crystal	space group	system	functional	remark	result	measured
silver magnesium fluoride (AgMgF₃)	R3̄, #148	-	r2SCAN	-	total magnetic moment per atom 0.00 μB/atom	-
A15 V₃Ga	Pm3̄n, #223	NSP calculation	PBE	-	density ρ 6.75 g/cm^3; cohesive energy Ec 4.87 eV atom⁻¹; DOS at EF 2.18 per eV per atom	V3Ga (A15 (Cr3Si type), Pm-3n): density 6.6 g/cm³
La-Pd-Pb compound LaPdPb	P6̄2m, #189	-	PBE	-	ΔEf -0.76 eV atom⁻¹	-
beryllium manganese sulfide (BeMn₄S₅)	P3m1, #156	-	r2SCAN	-	volume 19.9 Å3/atom	-
europium beryllium oxide (EuBeO₂)	Cmce, #64	-	PBE	-	total magnetic moment per atom 1.75 μB/atom	-
rubidium gold tin oxide (Rb₃AuSn₂O₃)	P3̄m1, #164	-	vdW-DF3-opt2	-	calculated band-gap energy 1.12 eV	-
LiBF₄	Cmcm, #63	-	HSE06	-	volume 10.7 Å3/atom	LiBF4 (P3121): volume 12.67 Å³/atom (200 K, diffraction)
RbK4Cl5	C2/m	-	r²SCAN+rVV10	-	volume 34.6 Å3/atom	-
CrSCl	Pnma, #62	-	PBE	-	density ρ 3.24 g/cm^3; energy above the convex hull of competing phases 60 meV per atom; cohesive energy Ec 3.74 eV atom⁻¹	-
NdNiO3	Pnma	-	PBE	4f moments left out	maximum atomic magnetic moment μ_max 0.64 μB; μ0M 0.17 T; magnitude of the spin polarization at the Fermi level 27 %; energy gain of the FM state over the most stable alternative spin configuration 4 meV per magnetic atom	ordered moment 2 μB (perovskite, for Nd, 0.2 K, large-moment Nd site)
Sr-Rh-Ga compound Sr₂RhGa₃	P6/mmm, #191	-	r2SCAN	-	density ρ 5.39 g/cm^3; cohesive energy Ec 3.44 eV atom⁻¹; DOS at EF 0.73 per eV per atom	-
magnesium rhenium oxide (MgReO₃)	R3̄, #148	-	r2SCAN	-	r2SCAN saturation magnetization μ_0M_s 0.00 T	-
platinum sulfide (PtS₂)	P2₁/c, #14	gap: HSE06, wavelength: 1550, thickness: 500	HSE06 (with PBE's spin-orbit coupling added)	-	calculated offset of the smallest direct gap above the band gap in the presence of spin-orbit interaction 0.11 eV	-
potassium cobalt oxide (K₂CoO₃)	P1̄, #2	-	r²SCAN+U	-	volume 17.0 Å3/atom	-
barium magnesium oxide (BaMgO₂)	P3₁21, #152	-	HSE06	-	calculated band-gap energy 4.71 eV	-
cubic Fe₃O₄	-	-	r2SCAN	-	volume 10.4 Å3/atom	volume 10.49 Å³/atom (diffraction)
sodium titanium oxide (Na₂Ti₃O₇)	P2₁/m, #11	-	r²SCAN+rVV10	-	ΔEf -3.06 eV atom⁻¹	formation enthalpy -3481.9 kJ/mol, or -3.0073 eV/atom (monoclinic, 298 K)
palladium platinum tin germanide (Pd₃Pt₃Sn₂Ge)	P6̄2m, #189	-	r2SCAN	-	density ρ 13.42 g/cm^3; energy above the convex hull of competing phases 18 meV per atom; cohesive energy Ec 4.91 eV atom⁻¹; DOS at EF 0.18 per eV per atom	-
cubic double perovskite Ba₂CaReO₆	-	-	r2SCAN	-	maximum atomic magnetic moment μ_max 0.45 μB; μ0M 0.08 T; magnitude of the spin polarization at the Fermi level 99 %; energy gain of the FM state over the most stable alternative spin configuration 9 meV per magnetic atom	-
Heusler ScPd₂Sn	Fm3̄m, #225	-	PBE	-	density ρ 8.74 g/cm^3; cohesive energy Ec 4.54 eV atom⁻¹; DOS at EF 0.47 per eV per atom	-
barium iron beryllium hydride (BaFeBe₂H₈)	R3̄m, #166	-	r2SCAN	-	density ρ 2.41 g/cm^3; cohesive energy Ec 2.88 eV atom⁻¹	-
NaReF6	Fm-3m	-	r2SCAN	-	volume 18.0 Å3/atom	-
PdF4	R-3	-	r2SCAN	-	density ρ 4.78 g/cm^3; energy above the convex hull of competing phases 115 meV per atom; cohesive energy Ec 2.77 eV atom⁻¹	-
K5As2O4(N3)3	Cm	-	HSE06	-	calculated smallest valence-to-conduction band separation at the same k-point 4.93 eV	-
manganese osmium oxide (Mn₃OsO₆)	P1, #1	-	r²SCAN+U	-	density ρ 6.78 g/cm^3	-
Li2GaCrO4	P2/c	-	r²SCAN+U	-	ΔEf -2.33 eV atom⁻¹	-
ZnIn2SnN4	P-42m	-	HSE06 with spin-orbit coupling	-	minimum direct gap minus fundamental gap from HSE06 with spin-orbit coupling 0.00 eV; HSE06 energy gap without minus with spin-orbit interaction 0.00 eV	-
MnAg4O2	R-3m	-	r2SCAN	-	density ρ 8.57 g/cm^3; energy above the convex hull of competing phases 44 meV per atom; cohesive energy Ec 3.73 eV atom⁻¹; DOS at EF 0.32 per eV per atom	-
Ag₂SbAsS₄	P1, #1	-	r²SCAN+rVV10	-	density ρ 5.18 g/cm^3; cohesive energy Ec 3.27 eV atom⁻¹	-
sodium tin selenide (Na₂SnSe₃)	Imm2, #44	-	r²SCAN+rVV10	-	ΔEf -0.85 eV atom⁻¹	-
calcium tungsten molybdenum oxide (Ca₆WMoO₁₂)	R3̄, #148	-	r2SCAN	-	calculated band-gap energy 3.14 eV	-
thulium yttrium scandium oxide (Tm₂YScO₆)	P1̄, #2	-	PBE	-	density ρ 6.77 g/cm^3; energy above the convex hull of competing phases 1 meV per atom	-